A (110) film of CoTi (about 12 Å thick) was studied in DFT-PBEsol, where its average DOS within approximately ±0.2 eV of the Fermi level equals 0.984 states/eV per atom.

A (010) film of Cd2SnO4 (about 10 Å thick, with Mg for the outermost Cd) was studied in DFT-PBEsol, where its ⟨d_NN⟩ equals 2.051 Å, its thickness t measured between outermost atomic centres equals 8.216 Å and its distance from a substituted site to the nearest host atom in the film equals 1.917 Å.

Within DFT (LDA), substitutional O on the P site in GaAlPSb in R3m, rhombohedral (1 in 7) is found to have an average DOS within approximately ±0.4 eV of the Fermi level of 0.136 states/eV per atom.

ordered CdS0.5Se0.5 in P3m1, trigonal was studied in Stillinger-Weber (force field), where its mean atomic volume equals 26.2 Å³/atom.

Within DFT-PBE, substitutional B on the C site (site 2 of 2) in V4AlC3 MAX phase (5.56% B) is found to have a unit cell dimension a of 2.922 Å, a cell length c of 22.80 Å, a ⟨d⟩ from the doped site to its 6 NNs of 2.125 Å and a change in cell volume per atom of 0.270 %.

Within EAM (force field), the (110) surface of MoTi in Pm-3m (11.1 Å film) is found to have a surface energy of 1.69 J m-2.

elpasolite Cs2AgSbCl6 was studied in revPBE+D3(BJ), where its mean atomic volume equals 31.4 Å³/atom. In the lab, it shows a volume of 30.32 Å³/atom (213 K, diffraction).

Within DFT-r2SCAN, the (11-20) surface of GaAlNP in R3m (10.3 Å film) is found to have an ionization energy of 4.64 eV.

Within DFT-PBE, the (001) surface of Ag2CuAl2 in Immm (20.4 Å film) is found to have a theoretical band gap E_g of 0.00 eV.

Ta substituting for W in WGe2 in I4/mmm (20% Ta) was studied in DFT-PBE, where its unit cell dimension a equals 3.355 Å, its cell length c equals 8.327 Å, its ⟨d⟩ from the doped site to its 10 NNs equals 2.759 Å and its change in cell volume per atom equals 1.271 %.

Within DFT-r2SCAN, a neutral Ti vacancy in ordered Hf0.5Ti0.5B2 in P6/mmm, hexagonal (24-atom cell) is found to have a mean outward displacement of first-shell atoms from the defect site of -0.003 Å and a maximum host-atom displacement of 0.021 Å.

Within SevenNet-0 (machine-learned potential), a neutral F interstitial in Cu2AlGaS4 in P-3m1 (32-atom cell, from the pure elements) is found to have a formation energy E_f of -2.52 eV.

the orthorhombic MoB (001) surface (10.7 Å film) was studied in r2SCAN+rVV10, where its average DOS within approximately ±0.2 eV of the Fermi level equals 0.590 states/eV per atom.

Within DFT-PBEsol, a sheet of Cr4O4Br3Cl is found to have a ⟨d_NN⟩ of 2.114 Å, a thickness t measured between outermost atomic centres of 5.344 Å, a unit cell dimension a of 6.457 Å, a b lattice parameter of 7.664 Å, a mean bond length at the Br site for 2-fold coordination of 2.450 Å and a mean bond length at the Cl site for 2-fold coordination of 2.307 Å.

the LuScPCl (11-20) surface in R3m, rhombohedral (5.7 Å film) was studied in DFT-PBEsol, where its ⟨d_NN⟩ equals 2.583 Å, its film thickness (nucleus to nucleus) equals 4.109 Å and its minimum interatomic distance equals 2.499 Å.

Within DFT-r2SCAN, Nb5VAs2 in P-4m2 is found to have an enthalpy of formation of -0.41 eV/atom.